{"compound": "bismuth copper oxide Bi₆Cu₅O₁₂", "space_group": "P-1, #2", "system": "(001) face", "method": "r2SCAN+U+rVV10", "specific surface energy [J/m2]": 0.34}
{"compound": "copper titanium oxide Cu₂Ti₂O₅", "space_group": "P-1, #2", "method": "r²SCAN", "crystallographic density D_x [g/cm3]": 3.56, "formation energy with respect to competing phases [meV atom⁻¹]": 98, "cohesive energy (E_coh) [eV atom⁻¹]": 5.77}
{"compound": "nickel copper phosphide NiCu₁₇P₉", "space_group": "I-4m2, #119", "system": "(301) face, slab: large", "method": "r²SCAN", "H₂O adsorption energy (r2SCAN) [eV]": -0.46, "NH₃ adsorption energy (r2SCAN) [eV]": -0.86, "adsorption energy of H₂O relative to that of NH₃ at the r²SCAN level [eV]": 0.40}
{"compound": "intermetallic Fe₈Ga", "space_group": "R-3, #148", "method": "r²SCAN", "atomic volume [Å3/atom]": 11.9}
{"compound": "ReTcC", "space_group": "P63mc", "system": "dilute O solute", "method": "r²SCAN", "solution energy of O on the C site [eV]": -1.26, "E_sol(O_C) at the solubility limit [eV]": 1.25, "volume change per O atom substituting for C [Å3]": 0.4}
{"compound": "intermetallic Ta₂Ni₃Pd₃", "space_group": "P2₁/m, #11", "method": "r²SCAN", "magnetic moment per atom [μB/atom]": 0.00}
{"compound": "zinc hexathiohypodiphosphate", "space_group": "R-3, #148", "method": "optB86b-vdW", "magnetic moment per atom [μB/atom]": 0.00}
{"compound": "BaRbSbO₄", "space_group": "P2₁2₁2₁, #19", "system": "neutral vacancy on the O sublattice (VO)", "method": "r²SCAN", "net magnetic moment of the vacancy supercell relative to the pristine supercell [μ_B]": 0.00}
{"compound": "CdIn6SnTe8Se4", "space_group": "P1", "method": "HSE06", "calculated energy band gap [eV]": 1.10}
{"compound": "GaNiCo₃Fe₂Si", "space_group": "Pmn2₁, #31", "method": "r²SCAN", "shear modulus [GPa]": 95, "E [GPa]": 245}
{"compound": "platinum copper boride Pt₂CuB", "space_group": "Cmcm, #63", "method": "r²SCAN", "atomic volume [Å3/atom]": 12.4}
{"compound": "BaSc2Se4", "space_group": "Cmcm", "method": "r²SCAN", "shear modulus [GPa]": 32, "E [GPa]": 82}
{"compound": "BiFeO3", "space_group": "R-3", "lab value": "BiFeO3 (R3c): bulk modulus = 100 GPa (powder, synchrotron XRD in a diamond anvil cell at room temperature)", "method": "r2SCAN+U+rVV10", "compression modulus [GPa]": 51}
{"compound": "Ti₆ScC₃O₆", "space_group": "P-31m, #162", "method": "r²SCAN", "crystallographic density D_x [g/cm3]": 4.41, "formation energy with respect to competing phases [meV atom⁻¹]": 35, "cohesive energy (E_coh) [eV atom⁻¹]": 6.96, "density of states at the Fermi energy [per eV per atom]": 0.26}
{"compound": "potassium titanium molybdenum sulfide KTi₃Mo₁₀S₂₆", "space_group": "Pm, #6", "method": "r²SCAN", "remark": "the magnetic order is undecided", "site magnetic moment (max.) [μ_B]": 0.33, "J_s [T]": 0.01, "energy of the lowest non-ferromagnetic order relative to the ferromagnetic state [meV per magnetic atom]": 0.0}
{"compound": "rubidium hydride Rb₅H₄", "space_group": "P-3m1, #164", "method": "r2SCAN+rVV10", "crystallographic density D_x [g/cm3]": 2.54, "cohesive energy (E_coh) [eV atom⁻¹]": 1.70, "density of states at the Fermi energy [per eV per atom]": 0.094}
{"compound": "MgHfAs2", "space_group": "R-3m", "system": "interstitial H", "method": "r²SCAN", "interstitial hydrogen binding energy [eV]": -0.87, "volume change on inserting one H atom [Å3]": 1.2}
{"compound": "ilmenite-type calcium tin oxide", "method": "r²SCAN", "magnetic moment per atom [μB/atom]": 0.00}
{"compound": "iridium vanadium oxide IrVO₄", "space_group": "Cmcm, #63", "system": "(110) face, on: cation", "method": "r2SCAN+U", "adsorption energy E_ads of NH₃ on a surface metal or metalloid cation [eV]": -2.22}
{"compound": "WO3", "space_group": "Amm2", "method": "r²SCAN", "shear modulus [GPa]": 69, "E [GPa]": 182}
{"compound": "Cu₃Co₈V₅Ti₃Si₈ (001) surface", "space_group": "Pmm2, #25", "system": "spin-restricted", "method": "r²SCAN", "remark": "may be polar", "specific surface energy [J/m2]": 2.50}
{"compound": "Pa₃CsO₂N₄ (0001) surface", "space_group": "P-3m1, #164", "method": "r2SCAN+rVV10", "valence band maximum below the vacuum level [eV]": 1.39}
{"compound": "AlVO4", "space_group": "Cmcm", "system": "(011) surface", "method": "r2SCAN+rVV10", "specific surface energy [J/m2]": 0.88}
{"compound": "chalcopyrite Ga₂AsP", "space_group": "I-42d, #122", "method": "r²SCAN", "ΔH_f [eV atom⁻¹]": -0.49}